Computed values

PBE gives spinel CdLu2Se4 (+1.5% biaxial strain in the (110) plane, other dimensions held) a directionally averaged hole effective mass (harmonic mean) of 0.279 m_0, a strain energy of 4.923 meV/atom and a mean biaxial stress (tension positive) of 1.723 GPa.

PBEsol predicts that NbBa2ScO6 (P4/mmm) has an average volume per atom of 13.9 Å³ per atom.

r2SCAN+D3(BJ) predicts that zirconium triselenide (ZrSe3) (P2_1/m) (-0.75% uniaxial strain along [100]) has an a-axis lattice constant of 5.385 Å, a unit-cell parameter b of 3.762 Å, a length of lattice vector c of 9.485 Å, a calculated density of 5.719 g/cm^3, a ⟨dNN⟩ of 2.540 Å and a shortest Se–neighbor distance in the first coordination shell of 2.346 Å. Experiment gives ZrSe3 (P21/m) a = 5.415, b = 3.753, c = 9.473 Å (295 K, powder X-ray diffraction, on the paper's own axes).

PBEsol gives ZnAg (R-3m) a polycrystalline longitudinal elastic wave velocity vl of 4.027 km/s, a polycrystalline transverse sound velocity of 1.800 km/s and a Debye temperature (elastic) of 243.2 K. In experiments on ZnAg (Pm-3m), the Debye temperature is 217.1 K (polycrystal, calorimetric, adiabatic calorimetry).

r2SCAN+rVV10 gives W3MoSe8 (Imm2) (+1% biaxial strain in the (001) plane, other dimensions held) a directionally averaged hole effective mass (harmonic mean) of 0.827 m_0.

SevenNet-l3i5 (machine-learned potential) gives AlV4Te8 (F-43m) a Hill-averaged shear modulus GH of 19.22 GPa, a Hill-averaged Young's modulus of 50.11 GPa, a c11 of 61.19 GPa, a c12 of 33.32 GPa and a c44 of 23.83 GPa.

PBEsol predicts that ZrHfSc4Ba2O12 (Pm) has an a-axis lattice constant of 5.404 Å, a unit-cell parameter b of 8.202 Å, a length of lattice vector c of 5.657 Å, a calculated density of 6.068 g/cm^3, a ⟨dNN⟩ of 2.127 Å and an angle between the a and c axes of the conventional cell of 90.09 degrees.

SevenNet-0 (machine-learned potential) predicts that Hf2SiNb2N5 (Immm) has a Hill-averaged shear modulus GH of 91.24 GPa, a Hill-averaged Young's modulus of 234.2 GPa, a polycrystalline Poisson's ratio ν (Hill average) of 0.283, a polycrystalline longitudinal elastic wave velocity vl of 5.495 km/s, a polycrystalline transverse sound velocity of 3.022 km/s and a Debye temperature (elastic) of 455.8 K.

r2SCAN+D3(BJ)-ATM predicts that Cd2As3I (C2/c) (+3% biaxial strain in the (001) plane) has a computed bandgap of 0.95 eV.

PBE predicts that RuSi2 (Fm-3m) has a density of states within about 0.2 eV of the Fermi energy of 0.777 states/eV per atom and a mean magnitude of the group velocity on the Fermi surface of 5.314 10⁵ m/s.

HSEsol gives a 2D form of ZnCaCl4 a computed smallest direct gap of 5.840 eV.

PBE predicts that lead(II) titanate (PbTiO3) (Amm2) (+0.75% biaxial strain in the (001) plane) (remark: without LO-TO splitting) has a highest phonon wavenumber at q = 0 (without LO–TO splitting) of 585 cm^-1. Experiment gives unstrained PbTiO3 (tetragonal, P4mm) a highest zone-centre phonon of 794 cm⁻¹ (single crystal, A1(LO3) mode, Raman).

GFN1-xTB (tight binding) predicts that Pt (Fm-3m) has a c11 of 196.3 GPa, a c12 of 192.6 GPa and a c44 of -29.87 GPa. As measured, it has a C11 of 346.7 GPa (cubic, single crystal), a C12 of 251 GPa (cubic, single crystal, 298 K) and a C44 of 76.5 GPa (single crystal, 300 K).

MACE-MPA-0 (machine-learned potential) gives SnSi4Ge5 (R3m) (+1% biaxial strain in the (11-20) plane) an average volume per atom of 23.4 Å³ per atom.

SevenNet-l3i5 (machine-learned potential) predicts that MgNi4Si (P-6m2) has a Hill-averaged shear modulus GH of 36.03 GPa, a Hill-averaged Young's modulus of 101.1 GPa, a c11 of 260.4 GPa, a c12 of 189.0 GPa, a c13 of 101.0 GPa and a c33 of 277.9 GPa.

PBEsol+U predicts that Sn2HfBa3O9 (Cmmm) has a me* of 0.28 m_0.